First-principles data

Q: What does PET-OMat-S (machine-learned potential) give for Ag₆Cl₅I (Cmmm, #65)?
A: The Hill shear modulus is 8.40 GPa and the VRH Young's modulus is 23.57 GPa.

Task: estimate the DFT-PBEsol result for BaSrZr₂O₆ (P4/mmm, #123).
Answer: E_form -3.35 eV per atom

Task: estimate the DFT-PBE result for GaAlO₃ (Cm, #8) ((001) plane strained biaxially by +0.5%).
Answer: directionally averaged hole effective mass (harmonic mean) 4.195 m₀, ΔE vs. the undeformed cell 0.453 meV/atom and average in-plane stress (σ_xx + σ_yy)/2 (tensile > 0) 1.727 GPa

Task: estimate the rigid-ion Morse (force field) result for MgZnO₂ (Pmn2₁, #31).
Answer: Hill shear modulus 34.21 GPa and VRH Young's modulus 94.58 GPa

Q: What does PET-OMat-S (machine-learned potential) give for W₂RhCo₅ (Amm2, #38)?
A: The lowest zone-center optical phonon frequency (negative if imaginary) is 101.7 cm-1.

Experimentally, unstrained CuInSSe (alloy, I-42d) has a band gap of 1.2 eV.
Q: What does DFT-PBE give for CuInSSe (R3m, #160) (+1% [11-20] uniaxial strain) (remark: doubtful: the gap is so narrow that the bands may be crossed or inverted)?
A: The computed E_gap is 0.02 eV.

Q: What does WC give for Fe₂GeSi (P-6m2, #187) (remark: doubtful: it includes the strain energy of another functional's geometry)?
A: The E_form is -0.25 eV per atom.

Task: estimate the DFT-PBE result for SrCaZrTiO6 (P42/m).
Answer: E_form -3.19 eV per atom

Q: What does DFT-r2SCAN give for HfMoN₂ (P-3m1, #164) (remark: doubtful: it includes the strain energy of another functional's geometry)?
A: The E_form is -1.01 eV per atom.

Q: What does DFT-PBE give for TiGeSi (Fdd2, #43) (at p = 1.5 GPa)?
A: The a is 4.918 Å, the lattice parameter b is 8.678 Å, the c is 8.429 Å, the volumetric mass density is 5.487 g/cm^3 and the mean distance to the closest neighbouring atom is 2.587 Å.

Q: What does PBE+D3(BJ) give for BiNbC2 (P63mc)?
A: The directionally averaged hole effective mass (harmonic mean) is 0.351 m₀.

Task: estimate the DFT-r2SCAN result for Hf₃WO₈ (C222, #21).
Answer: volumetric mass density 8.663 g/cm^3, mean distance to the closest neighbouring atom 2.037 Å, a 5.643 Å, lattice parameter b 10.21 Å, c 5.636 Å and average W-site bond length (6 nearest neighbors) 2.031 Å

Task: estimate the DFT-PBE result for CdHgZnS₃ (P3m1, #156).
Answer: E_form -0.49 eV per atom

Task: estimate the PET-OMAD-S (machine-learned potential) result for delta-MoN (P63mc) (+3.6% uniaxial strain along [0001]).
Answer: ΔE vs. the undeformed cell 19.38 meV/atom and stress along the uniaxial loading direction (positive for tension) 17.46 GPa

Q: What does AM05 give for CsPbBr2Cl (P4/mmm) (-1% biaxial strain in the (110) plane) (remark: without LO-TO splitting)?
A: The highest optical phonon frequency at Γ is 167 cm-1.

Task: estimate the DFT-r2SCAN result for Ni₄GeSi₃ (R3, #146) ((0001) plane strained biaxially by -2.4%).
Answer: near-Fermi-level density of states (DOS, window half-width ≈ 0.2 eV) 0.343 states/eV per atom, ΔE vs. the undeformed cell 12.05 meV/atom and average in-plane stress (σ_xx + σ_yy)/2 (tensile > 0) -7.146 GPa

Experimentally, Mo0.5W0.5S2 (alloy, 2H, P63/mmc) has a smallest direct gap of 1.94 eV (80 K, reflectance spectroscopy).
Task: estimate the r2SCAN+rVV10 result for WMoS₄ (P-6m2, #187).
Answer: computed smallest direct gap 1.655 eV

In the lab, Pd (Fm-3m) shows a volume of 14.71 Å³/atom (diffraction).
Q: What does rev-vdW-DF2 give for palladium?
A: The mean atomic volume is 15.1 Å³/atom.

Task: estimate the DFT-PBE result for NaCaLaI₆ (P312, #149).
Answer: compression modulus 16 GPa

Q: What does DFT-PBEsol give for Ge₃Si₂ (R-3m, #166) ((0001) plane strained biaxially by +2.4%)?
A: The ΔE vs. the undeformed cell is 13.63 meV/atom and the average in-plane stress (σ_xx + σ_yy)/2 (tensile > 0) is 4.132 GPa.

Task: estimate the PBE+U result for NaLiFe₂O₄ (Imma, #74).
Answer: a 6.064 Å, lattice parameter b 6.162 Å and c 8.704 Å

Task: estimate the DFT-PBEsol result for GeSiO₄ (P2₁, #4).
Answer: directionally averaged hole effective mass (harmonic mean) 2.365 m₀

Task: estimate the DFT-PBE result for KBiHf₂O₆ (Amm2, #38) ((001) plane strained biaxially by +4.5%).
Answer: longest K–neighbour distance in the first coordination sphere 3.691 Å and strain along the (001) plane normal -3.480 %

In the lab, YZn2 (Imma) shows a formation enthalpy of -143.8 kJ/mol, or -0.4968 eV/atom (powder, 298 K, zinc vapour pressure by dew point).
Q: What does DFT-r2SCAN give for YZn₂ (P6₃/mmc, #194)?
A: The E_form is -0.38 eV per atom.

Task: estimate the PBE+D3(BJ) result for Al₂SSe₂ (P3m1, #156) (at p = 3 GPa) (remark: doubtful: the gap is so narrow that the bands may be inverted).
Answer: directionally averaged hole effective mass (harmonic mean) 0.432 m₀

Q: What does DFT-r2SCAN give for cubic cesium silver indium chloride?
A: The computed smallest direct gap is 1.605 eV.

Q: What does SevenNet-0 (machine-learned potential) give for SrCaTa₂O₆ (P4/mmm, #123)?
A: The Hill shear modulus is 59.01 GPa, the VRH Young's modulus is 159.6 GPa, the elastic constant C11 is 351.6 GPa, the elastic constant C12 is 96.20 GPa, the elastic constant C13 is 93.76 GPa and the elastic constant C33 is 350.1 GPa.

Q: What does DFT-PBE give for Na₂AlInSi₄O₁₂ (C2, #5) ((001) plane strained biaxially by +2.4%)?
A: The average electron effective mass is 0.45 m₀.

When unstrained SiC (4H, P63mc) is measured, the hole mass is 1 m_e (density-of-states).
Task: estimate the GFN1-xTB (tight binding) result for 4H-SiC (P63mc) (+3% biaxial strain in the (0001) plane).
Answer: directionally averaged hole effective mass (harmonic mean) 0.761 m₀, ΔE vs. the undeformed cell 29.45 meV/atom and average in-plane stress (σ_xx + σ_yy)/2 (tensile > 0) 13.23 GPa

Task: estimate the DFT-PBEsol result for Cu₆InAuS₄ (R-3, #148) ((10-10) plane strained biaxially by -0.5%) (remark: doubtful: the cells may differ in a second way, such as a distortion that only some of them made, so their differences needn't come from the stated change).
Answer: volumetric mass density 7.122 g/cm^3, mean distance to the closest neighbouring atom 2.406 Å, shortest center-to-vertex distance in the Cu coordination polyhedron 2.347 Å, longest Cu–neighbour distance in the first coordination sphere 2.617 Å and strain along the (10-10) plane normal 0.662 %

As measured, InI (Cmcm) has a formation enthalpy of -27.8 kcal/mol (298 K).
Task: estimate the DFT-PBE result for indium(I) iodide (F-43m, #216).
Answer: E_form -0.48 eV per atom

Task: estimate the BLYP result for a 2D form of Si₃H (biaxially strained in plane by +2%).
Answer: conduction band minimum below the vacuum level 3.60 eV